DFT results

TPSS predicts that FeAlGe in No. 129 has a density of states N(E) averaged over approximately EF ± 0.2 eV of 0.579 states/eV per atom.
HISS gives UCoGa5 in No. 123 a density of states N(E) averaged over approximately EF ± 0.2 eV of 0.393 states/eV per atom.
GGA-PBEsol predicts that CoAgInBi in No. 31 (under uniaxial strain of -1.5% in the [100] direction) has a density of states N(E) averaged over approximately EF ± 0.2 eV of 0.586 states/eV per atom, an energy relative to the unstrained structure of 0.878 meV per atom and a σ (uniaxial, tension positive) of -0.844 GPa.
DFT-LDA gives Fe4PtNi in No. 191 (-2% equibiaxial strain in (0001)) a density of states N(E) averaged over approximately EF ± 0.2 eV of 1.336 states/eV per atom, a spin polarization near the Fermi level of 30.12 % and a largest single-site spin moment (m_max) of 1.601 μ_B.
HSEsol gives ScIr2Cd in No. 225 a density of states N(E) averaged over approximately EF ± 0.2 eV of 0.360 states/eV per atom and an average band velocity magnitude at EF of 8.712 10⁵ m/s.
HSE gives Pt2HfGe2 in No. 139 a density of states N(E) averaged over approximately EF ± 0.2 eV of 0.321 states/eV per atom.
vdW-DF predicts that LaAuAg in No. 107 has a density of states N(E) averaged over approximately EF ± 0.2 eV of 0.598 states/eV per atom and an average band velocity magnitude at EF of 5.596 10⁵ m/s.
DFT-LDA gives antiperovskite Co4N (under uniaxial strain of +2% in the [001] direction) a density of states N(E) averaged over approximately EF ± 0.2 eV of 1.402 states/eV per atom, a spin polarization near the Fermi level of -71.25 %, a largest single-site spin moment (m_max) of 1.856 μ_B, an E_MCA (positive: easy axis, negative: easy plane) of 0.000 meV per atom, a magnetocrystalline anisotropy energy per unit volume (positive values favor an easy axis) of 0.007 MJ/m³ and an orbital moment of the most magnetic element of 0.073 μ_B. Experiment gives Co4N (Pm-3m) an ordered moment of 1.43 μB (film, for Co, 300 K, XMCD).
HSEsol gives Y3Pd2In3 in P-62m a density of states N(E) averaged over approximately EF ± 0.2 eV of 0.492 states/eV per atom.
LDA (VWN) gives CuO2 in I41/amd a density of states N(E) averaged over approximately EF ± 0.2 eV of 0.974 states/eV per atom.
AM05 gives CuPt3Au3In3 in No. 156 a density of states N(E) averaged over approximately EF ± 0.2 eV of 0.351 states/eV per atom.
optB86b-vdW predicts that TaAg6Sb in No. 123 has a density of states N(E) averaged over approximately EF ± 0.2 eV of 0.761 states/eV per atom.
WC predicts that Nb4InAlC2 in P-6m2 (on the lattice of V4InAlC2) has a density of states N(E) averaged over approximately EF ± 0.2 eV of 0.359 states/eV per atom.
DFT-LDA gives Pt7Pd in No. 225 a density of states N(E) averaged over approximately EF ± 0.2 eV of 1.905 states/eV per atom.
DFT-LDA predicts that MnRu5Si4 in No. 123 (remark: not the ground state) has a density of states N(E) averaged over approximately EF ± 0.2 eV of 0.424 states/eV per atom and a largest single-site spin moment (m_max) of 3.179 μ_B.
r2SCAN-L predicts that AgRhSi2 in P21/m has a density of states N(E) averaged over approximately EF ± 0.2 eV of 0.271 states/eV per atom.
GGA-PBEsol gives BaSr2RhO5 in No. 71 (remark: doubtful: the average over energy may be far from the value at the Fermi level itself, and can even change the other way) a density of states N(E) averaged over approximately EF ± 0.2 eV of 0.439 states/eV per atom.
HSE predicts that γ-TiAl has a density of states N(E) averaged over approximately EF ± 0.2 eV of 0.553 states/eV per atom, an average band velocity magnitude at EF of 5.457 10⁵ m/s, a G_Hill of 84.11 GPa, a modulus of elasticity (Hill average) of 205.2 GPa, an elastic stiffness c11 of 228.9 GPa and an elastic stiffness c12 of 61.30 GPa. In the lab, TiAl (L1_0, P4/mmm) shows a Young's modulus of 173 GPa (298 K). In the lab, TiAl (γ, P4/mmm) shows a shear modulus of 70.1 GPa.
vdW-DF3-opt2 predicts that TiNi4Ag in No. 216 (P = 10 GPa) has a density of states N(E) averaged over approximately EF ± 0.2 eV of 0.643 states/eV per atom.
AM05 gives D019 Ti3In in P63/mmc (-0.5% uniaxial strain along [1-100]) a density of states N(E) averaged over approximately EF ± 0.2 eV of 0.995 states/eV per atom.
PBEsol+SOC predicts that VFeIr2 in No. 47 has a density of states N(E) averaged over approximately EF ± 0.2 eV of 1.059 states/eV per atom, a largest single-site spin moment (m_max) of 2.563 μ_B and a max. abs. orbital moment on a single atom of 0.096 μ_B.
optB88-vdW gives IrMn3Ag2 in No. 6 a density of states N(E) averaged over approximately EF ± 0.2 eV of 0.692 states/eV per atom, a spin polarization near the Fermi level of -10.34 % and a largest single-site spin moment (m_max) of 3.714 μ_B.
DFT-LDA predicts that Ta4SnC2As in No. 187 (+2.4% equibiaxial strain in (0001)) has a density of states N(E) averaged over approximately EF ± 0.2 eV of 0.337 states/eV per atom, an energy relative to the unstrained structure of 12.53 meV per atom and an average in-plane normal stress (+ tensile, − compressive) of 6.203 GPa.
rev-vdW-DF2 gives NbTiS2Se2 in R3m (at 3 GPa) a density of states N(E) averaged over approximately EF ± 0.2 eV of 0.686 states/eV per atom.
rev-vdW-DF2 gives Ti4NiAg in No. 123 (+2% equibiaxial strain in (110)) a density of states N(E) averaged over approximately EF ± 0.2 eV of 0.772 states/eV per atom.
r2SCAN+rVV10 predicts that Pt5Ag in No. 123 has a density of states N(E) averaged over approximately EF ± 0.2 eV of 1.344 states/eV per atom.
r²SCAN gives Ni3O4 in No. 65 (-1.5% equibiaxial strain in (001)) a density of states N(E) averaged over approximately EF ± 0.2 eV of 0.813 states/eV per atom, an energy relative to the unstrained structure of 3.718 meV per atom and an average in-plane normal stress (+ tensile, − compressive) of -3.872 GPa.
GGA-PBEsol predicts that Sr2Ni2CP2 in C2/m has a density of states N(E) averaged over approximately EF ± 0.2 eV of 0.460 states/eV per atom.
HSE predicts that TiO in No. 189 (+1.5% biaxial (0001) strain at constant perpendicular cell length) has a density of states N(E) averaged over approximately EF ± 0.2 eV of 0.068 states/eV per atom, an energy relative to the unstrained structure of 8.165 meV per atom and an average in-plane normal stress (+ tensile, − compressive) of 8.286 GPa.
GGA-PBEsol gives ordered Mg0.25Cd0.75 in No. 59 a density of states N(E) averaged over approximately EF ± 0.2 eV of 0.280 states/eV per atom.
WC predicts that La3IrNi2Pb3 in P-62m has a density of states N(E) averaged over approximately EF ± 0.2 eV of 0.514 states/eV per atom.
GGA-PBEsol gives Y2WMoGe2C in Cm (+3% uniaxial strain along [001]) (remark: doubtful: the average over energy may be far from the value at the Fermi level itself, and can even change the other way) a density of states N(E) averaged over approximately EF ± 0.2 eV of 0.275 states/eV per atom.